Task: estimate the PET-OMAD-S (machine-learned potential) result for GeSb2Se4 (space group R-3m) (remark: doubtful: it includes the strain energy of another functional's geometry).
Answer: E_form -0.04 eV per atom

Q: What does PBE+U give for Bi₂RuAlO₆ (space group R3̄, #148)?
A: The calculated E_g is 0.00 eV.

Q: What does PBE give for TiNbAlC (space group P3̄m1, #164) ([11̄00] axis strained uniaxially by +2.4%)?
A: The calculated E_g is 0.00 eV.

Q: What does PBEsol give for Rb₂N₂O₃Se₂S (space group Pm, #6) ((001)-plane biaxial strain: +1.6%) (remark: doubtful)?
A: The directionally averaged hole effective mass (harmonic mean) is 3.354 m_e.

Task: estimate the PBEsol result for a 2D form of SnSSe (+0.8% in-plane biaxial strain) (remark: doubtful).
Answer: CBM depth below vacuum 5.43 eV

Q: What does PBEsol give for TaCrCN (space group R3m, #160)?
A: The largest local magnetic moment (spin contribution) is 1.772 μ_B.

Task: estimate the PBE result for CsCl-type LiAu (space group Pm3̄m, #221).
Answer: D_calc 11.12 g/cm^3, average nearest-neighbor distance 2.704 angstrom, a-axis lattice constant 3.122 angstrom and Au-site bond length averaged over the 8 nearest neighbours 2.704 angstrom

Q: What does HSE06@PBE give for Rb₂AgSb (space group Cmcm, #63)?
A: The calculated smallest direct gap is 1.855 eV.

Task: estimate the RPBE result for Ba₃ZrTi₂O₉ (space group Pmm2, #25).
Answer: calculated E_g 2.18 eV

Q: What does PBEsol give for CsCl-type MnRh ((001) biaxial strain, ε_∥ = +2%, ε_⊥ = 0)?
A: The average nearest-neighbor distance is 2.622 angstrom, the shortest Rh–neighbor distance in the first coordination shell is 2.622 angstrom and the distance from Rh to its farthest first-shell neighbor is 2.622 angstrom.

Q: What does PET-OMAD-S (machine-learned potential) give for NiCu₅ (space group C2/m, #12) ((001)-plane biaxial strain: -1%)?
A: The E_strain is 2.231 meV per atom and the mean biaxial stress (tension positive) is -3.302 GPa.

Q: What does PBEsol+D3 give for a 2D form of GeSnI₄?
A: The m_e* is 0.26 m_e.

Q: What does PBEsol give for ThAl₂C (space group R3̄m, #166) (remark: doubtful: it relaxed to a cell whose proportions differ from the given one's by over 8%)?
A: The lowest ω_opt(Γ) (< 0 if imaginary) is -260.2 cm⁻¹.

Task: estimate the PET-OMat-S (machine-learned potential) result for IrPtGe₂ (space group Pmn2₁, #31) ((001) biaxial strain, ε_∥ = +1.6%, ε_⊥ = 0).
Answer: E_strain 9.898 meV per atom and mean biaxial stress (tension positive) 5.791 GPa

Q: What does PBE give for Mn2GaAlSn2 (space group P4mm) (no spin)?
A: The density of states N(E) averaged over approximately E_F ± 0.4 eV is 1.132 states/eV per atom and the total energy relative to the ferromagnetically initialized calculation is 313.6 meV per Mn atom.

Task: estimate the SevenNet-l3i5 (machine-learned potential) result for CaCdF₄ (space group Cmmm, #65).
Answer: V/N 16.2 Å³ per atom

Q: What does MACE-MPA-0 (machine-learned potential) give for GaAlSe₃ (space group R3c, #161)?
A: The C44 is 14.12 GPa, the Poisson's ratio (Voigt–Reuss–Hill average) is 0.352, the aggregate compressional wave velocity V_P is 4.204 km/s, the speed of sound (shear waves, polycrystal) is 2.010 km/s and the Debye temperature from elastic constants is 241.7 K.

Task: estimate the PET-OMat-S+D3(BJ) (machine-learned potential) result for Mg₂SiO₄ (space group P3̄m1, #164) ((101̄0)-plane biaxial strain: +3%).
Answer: V/N 10.9 Å³ per atom
As measured, unstrained Mg2SiO4 (Pnma) has a volume of 10.34 Å³/atom (diffraction).

Task: estimate the HSE06+D3(BJ) result for CuSnO₃ (space group R32, #155).
Answer: largest local magnetic moment (spin contribution) 0.652 μ_B

Task: estimate the r2SCAN result for rocksalt HfC (space group Fm3̄m, #225).
Answer: Poisson's ratio (Voigt–Reuss–Hill average) 0.189, aggregate compressional wave velocity V_P 6.388 km/s, speed of sound (shear waves, polycrystal) 3.958 km/s and Debye temperature from elastic constants 560.8 K
Experiment gives it a Poisson's ratio of 0.166 (NaCl type, 298 K, sample density 11.94 g/cm3, not fully dense) and a Debye temperature of 549 K (calorimetric, per gram-atom basis, average or preferred value, low-temperature heat capacity).

Q: What does LAK give for VTiSi2 (space group Pmmm) (on the lattice of ZrTiSi2)?
A: The density of states N(E) averaged over approximately E_F ± 0.2 eV is 0.727 states/eV per atom.

Task: estimate the HSE06@PBE result for cubic CsPbCl₃.
Answer: calculated smallest direct gap 2.485 eV

Task: estimate the PBEsol result for ZnO.
Answer: lowest ω_opt(Γ) (< 0 if imaginary) 94.29 cm⁻¹

Task: estimate the SevenNet-l3i5 (machine-learned potential) result for ScYO₃ (space group P3m1, #156).
Answer: V/N 12.7 Å³ per atom